Simulation summary

## MgTe4Zn3 (#215)
WC results
calculated band gap: 1.23 eV
expt.: MgTe4Zn3 (alloy, F-43m): band gap 2.4 eV (UV-vis-NIR transmittance)